Computed values

yttrium indium aluminum nitride (YIn2AlN4) [I4/mmm], pressure: 8 GPa by HSE03 => theoretical minimum vertical band gap 1.758 eV
zircon-type ScPO4 [I41/amd], -1% biaxial strain in the (001) plane by DFT (PBE) (remark: without LO-TO splitting) => maximum zone-center phonon frequency (no LO-TO splitting) 1035 cm^-1
Co-Fe compound CoFe [R-3m], pressure: 7.5 GPa by PBE+D2 => theoretical bandgap energy 0.00 eV; vs measured: CoFe (phase not stated) at ambient pressure: band gap = 0 eV (metallic, no gap)
ordered W0.6Mo0.4 [Fmmm], (100) in-plane biaxial strain of -3.6% by revPBE => density of states N(E) averaged over approximately EF ± 0.2 eV 0.527 states/eV per atom
Gd-Zn compound GdZn2 [P6/mmm], pressure: 3 GPa by DFT (PBE) (remark: doubtful) => density of states N(E) averaged over approximately EF ± 0.2 eV 0.651 states/eV per atom
ordered MgS0.5Se0.5 [P3m1] by DFT (PBE) => volume 24.9 Å3/atom
TiTaNb2N4 [P3m1], -3% biaxial strain in the (0001) plane by DFT (LDA) => theoretical bandgap energy 0.00 eV
La3CI5 [P-1] by DFT (PBEsol) => a-axis lattice constant 7.898 angstrom, cell parameter along the b axis 9.588 angstrom, length of lattice vector c 9.703 angstrom, crystal density 5.340 g/cc, average nearest-neighbor distance ⟨dNN⟩ 2.771 angstrom; vs measured: a = 7.955 Å (diffraction, on the paper's own axes)
HfMoN [I-4m2] by DFT (r2SCAN) => volume 13.4 Å3/atom
SnSiGe2 [I-42d], -1.5% biaxial strain in the (001) plane by DFT (r2SCAN) => electron effective mass 0.13 m_0
yttrium scandium aluminum nitride (Y2Sc2AlN5) [R3m] by DFT (PBEsol) => E_f -1.74 eV/atom
manganese zinc nitride (Mn3ZnN) [Pm-3m] by DFT (PBE) => density of states N(E) averaged over approximately EF ± 0.2 eV 0.766 states/eV per atom, spin polarization P close to the Fermi level -17.77 %, largest local spin magnetic moment μ_spin 1.313 Bohr magnetons; vs measured: ordered moment = 1 μB (cubic, for Mn, 4.2 K, Mn II site)